SnSrS₂ (space group Cm, No. 8) was studied in DFT-HSE06, where its unit-cell parameter a equals 6.000 Å, its b-axis lattice constant equals 5.949 Å, its c equals 6.008 Å, its mass per unit volume equals 4.189 g/cm^3, its average nearest-neighbor distance ⟨dNN⟩ equals 2.719 Å and its conventional-cell β equals 91.57 °. The Bi_Si defect in PtIrSi (space group F4̄3m, No. 216) (1 of 8 replaced) was studied in DFT-r2SCAN, where its unit-cell parameter a equals 5.720 Å, its average of the 8 shortest interatomic distances from the doping site equals 2.629 Å and its volume change per atom equals 4.454 %. When PbBPO5 (P3121) is measured, a = 6.91, c = 6.871 Å (X-ray diffraction). Within DFT-r2SCAN, PbBPO5 (space group P3121) is found to have a unit-cell parameter a of 6.929 Å and a c of 6.876 Å. Experiment gives Cu2ZnGeS4 (Pmn21) a = 7.509, b = 6.479, c = 6.192 Å (powder, on the paper's own axes). wurtzite-stannite CZGeS (space group Pmn2₁, No. 31) was studied in DFT-r2SCAN, where its unit-cell parameter a equals 7.413 Å, its b-axis lattice constant equals 6.482 Å and its c equals 6.170 Å. The S_Se defect (3-fold site) in InCo₄Se₈ (space group I4̄m2, No. 119) (1 of 16 replaced) was studied in DFT-r2SCAN, where its unit-cell parameter a equals 7.221 Å, its c equals 10.22 Å, its average of the 3 shortest interatomic distances from the doping site equals 2.232 Å and its volume change per atom equals -0.580 %. Within DFT-r2SCAN, WO3 (space group P-421m) is found to have a unit-cell parameter a of 7.590 Å and a c of 3.894 Å. Within r2SCAN+rVV10, MoW₃Se₃Te₅ (space group Cm, No. 8) is found to have a unit-cell parameter a of 28.49 Å, a b-axis lattice constant of 3.447 Å and a c of 5.971 Å. Within DFT-r2SCAN, Rh₉TaPu₂ (space group P3̄m1, No. 164) is found to have a unit-cell parameter a of 5.561 Å, a c of 6.824 Å, a mass per unit volume of 14.50 g/cm^3, an average nearest-neighbor distance ⟨dNN⟩ of 2.757 Å and a shortest interatomic distance of 2.752 Å.